Computed values

| Compound | Symmetry | Case | measured | Theory | Remark | Result |
|---|---|---|---|---|---|---|
| CaLa2As2 | P4/mbm | (100) surface, thickness t = 4.0 Å | - | HSE06 | - | density of electronic states g(E) within roughly 0.2 eV on either side of the Fermi level 1.141 states/eV per atom |
| MoCoNi | P3m1 | - | - | TM | - | density of electronic states g(E) within roughly 0.2 eV on either side of the Fermi level 1.095 states/eV per atom; average electron speed at the Fermi level 3.183 10⁵ m/s; DOS spin polarization near EF -20.93 %; max. atomic spin moment ms 1.162 Bohr magnetons |
| SrAl2H2 | P-3m1 | (11-20) surface, thickness t = 13.5 Å | - | vdW-DF2 | - | work function φ 4.1 eV |
| NbMoN2 | P63/mmc | - | - | PET-MAD-S 1.6 (machine-learned potential) | - | incompressibility 270 GPa |
| B5As3Sb2 | C2 | (100) surface, thickness t = 7.8 Å | - | PBEsol | - | ionization energy 5.1 eV |
| double perovskite strontium gallium tantalate | Fm-3m | neutral Sr vacancy (V(Sr)), calculated in a cell of 40 atoms | - | r²SCAN | - | calculated maximum bandgap in the neighbourhood of the Fermi energy 4.625 eV; calculated energy separation between the highest filled and lowest empty states 0.000 eV |
| Y8PSe4S3 | R-3m | neutral C interstitial (C(i)), calculated in a cell of 32 atoms | - | PBEsol | - | density of electronic states g(E) within roughly 0.4 eV on either side of the Fermi level 0.367 states/eV per atom |
| Li2O | P42/mnm | (110) surface, 9.1 Å film | - | sX-LDA | - | electron affinity χ 1.1 eV |
| NiSeO3 | Pnma | (100) surface, 11.7 Å film | - | BEEF-vdW | not the ground state | net spin moment 0.4 μB per atom |
| zircon-type hafnium silicate | - | - | a = 6.572, c = 5.963 Å (zircon-type tetragonal, earlier structure determination) | PBEsol | - | unit cell dimension a 6.582 Å; c-axis length 5.966 Å |
| Ga2Al3N5 | I4/mmm | - | - | HSE06 | - | unit cell dimension a 2.904 Å; c-axis length 20.56 Å; density ρ 5.565 g cm⁻³; ⟨dNN⟩ 2.032 Å; minimum interatomic distance 1.999 Å |
| TiMoPd6 | Pmm2 | neutral antisite Mo on the Ti sublattice (Mo(Ti)), 32-atom cell, chemical potentials of the pure elements | - | HSE06 | doubtful: it includes the strain energy of another functional's geometry | E_form 2.7 eV |